Crystal & Space group & System & observed & Method & Result \\
\hline
Gd3YO6 & R-3 & - & - & r2SCAN meta-GGA & largest atom-resolved magnetic moment 6.85 μB; μ_0M_s 0.00 T; lowest energy among non-FM spin configurations, referenced to FM -4 meV per magnetic atom \\
zinc nickel oxide (ZnNi$_{2}$O$_{4}$) & #88 & - & - & r2SCAN+U & formation energy -1.2 eV per atom \\
La3Co2Ga3 & Cmcm & no spin & - & r2SCAN meta-GGA & mass per unit volume 7.29 g/cm^3; cohesive energy 4.08 eV per atom; N(E$_{F}$) 0.968 per eV per atom \\
ordered AlSb$_{0.5}$P$_{0.5}$(211) & #122 & - & - & r2SCAN+rVV10 & surface energy per unit area 1.0 J/m^2 \\
Th3N4 & R-3m & - & volume = 16.96 Å³/atom (diffraction) & the RPA on the volume (on r2SCAN's orbitals) & V$_{0}$ (RPA) 16.96 Å3/atom \\
Ga(SH)S & Pna21 & - & - & r2SCAN meta-GGA & magnetic moment 0.0 μB per atom \\
Zn2BeO3 & Imm2 & - & - & HSE06 hybrid DFT & calculated band gap 3.6 eV \\
tantalum manganese boride (TaMn$_{2}$B$_{4}$) & #71 & - & - & r2SCAN+DMFT at 600 K with a fixed double counting, paramagnetic & energy gap from paramagnetic DMFT 0.0 eV; largest equal-time local moment along one axis in DMFT 2.35 μB; largest long-lived local moment of the paramagnet along a single axis from dynamical mean-field theory 1.52 μB \\